Simulation summary

Si3GeSn2 (I-4m2) was studied in PET-OMat-S (machine-learned potential), where its Voigt–Reuss–Hill shear modulus equals 38.29 GPa, its modulus of elasticity (Hill average) equals 93.95 GPa, its elastic constant C11 equals 112.5 GPa, its elastic constant C12 equals 20.23 GPa, its elastic constant C13 equals 39.06 GPa and its elastic constant C33 equals 93.92 GPa. Within vdW-DF3-opt2, orthorhombic HfZrTa2Si2 (Fmm2) is found to have a ΔHf of -0.65 eV atom⁻¹. orthorhombic TaNbN2 (Pmma) was studied in HSE, where its ΔHf equals -1.24 eV atom⁻¹. monoclinic LiAg2NbSeS3 (Cm) was studied in HSE, where its mean bond length at the Se site for 4-fold coordination equals 2.600 Å and its mean bond length at the S site for 4-fold coordination equals 2.478 Å. Within HSE06+D3(BJ), trigonal HfZrSe2Te2 (P-3m1) is found to have a softest optical mode frequency at q = 0 (negative if unstable) of 30.05 cm-1. MoSi2-type Cr2Al (-0.8% biaxial strain parallel to (110)) was studied in TM, where its average volume per atom equals 12.1 Å3/atom. monoclinic RbLiCdO2 (C2/m) (+2% biaxial strain parallel to (001)) was studied in GGA-PBEsol, where its energy relative to the unstrained structure equals 4.034 meV atom⁻¹ and its average of the two in-plane principal stresses (tension taken as positive) equals 1.978 GPa. tetragonal Cu2AgZn (P4mm) was studied in PET-MAD-S 1.6 (machine-learned potential), where its Voigt–Reuss–Hill shear modulus equals 33.04 GPa, its modulus of elasticity (Hill average) equals 90.01 GPa, its elastic constant C11 equals 154.8 GPa, its elastic constant C12 equals 78.89 GPa, its elastic constant C13 equals 103.3 GPa and its elastic constant C33 equals 110.1 GPa. Ruddlesden-Popper Sr2TiO4 (I4/mmm) ([110], [001] shear strain component = +2.4%) was studied in vdW-DF-cx, where its calculated minimum direct band gap equals 2.128 eV. Within r²SCAN, monoclinic MgGa2GeN4 (Pm) (at the lattice parameters of MgAl2GeN4) is found to have a calculated minimum direct band gap of 2.338 eV. Within r²SCAN, cubic LiTiRhGe (F-43m) (at the lattice parameters of LiHfRhGe) is found to have a calculated energy gap of 1.24 eV. Within GGA-PBEsol, orthorhombic Rb2Li2MgZnSe4 (C222) is found to have a ΔHf of -1.17 eV atom⁻¹. Within GGA-PBEsol, trigonal RbAu3S2 (P-3m1) is found to have a ΔHf of -0.42 eV atom⁻¹. Within GGA-PBEsol, α-Zn2V2O7 (C2/c) (uniaxial strain ∥ [001]: -1.5%) is found to have an energy relative to the unstrained structure of 1.024 meV atom⁻¹ and a uniaxial stress (+ tensile, − compressive) of -1.630 GPa. Within r²SCAN, rhombohedral Cs4SSe (R-3m) is found to have an average volume per atom of 47.9 Å3/atom. Within r²SCAN+D3(BJ)-ATM, LiCuIn2Te4 (I-42m) is found to have an average volume per atom of 31.1 Å3/atom. Within SG4, tetragonal VSb2 (I4/mcm) (-3% biaxial strain parallel to (110)) is found to have a softest optical mode frequency at q = 0 (negative if unstable) of 114.1 cm-1. Within LC-ωPBE, hexagonal YTlSSe (P-6m2) is found to have a softest optical mode frequency at q = 0 (negative if unstable) of 33.07 cm-1. Within r²SCAN+D3(BJ), trigonal HfMo2O8 (P-3m1) (-3.6% biaxial strain in (0001), no Poisson relaxation) is found to have a softest optical mode frequency at q = 0 (negative if unstable) of -76.06 cm-1. rhombohedral PtAlO2 (R-3m) was studied in BEEF-vdW, where its elastic constant C13 equals 78.50 GPa, its elastic constant C33 equals 631.5 GPa, its elastic constant C44 equals 66.67 GPa, its Poisson's ratio (Voigt–Reuss–Hill average) equals 0.276, its polycrystalline longitudinal sound velocity equals 5.966 km/s and its transverse wave speed cT in a polycrystalline solid equals 3.320 km/s. Within HSE, monoclinic InGaPSb (P2_1/m) is found to have a softest optical mode frequency at q = 0 (negative if unstable) of 25.32 cm-1. Within WC, cubic BAs (F-43m) (+1% uniaxial strain along [001]) is found to have an average volume per atom of 13.7 Å3/atom. As measured, unstrained BAs (F-43m) has a volume of 13.63 Å³/atom (diffraction). rhombohedral SrVF6 (R-3m) (+1% biaxial strain parallel to (11-20)) was studied in r²SCAN, where its magnetic moment per atom equals 0.12 μ_B/atom. rhombohedral ZrTaFeAl3 (R3m) was studied in AM05, where its magnetic moment per atom equals 0.30 μ_B/atom.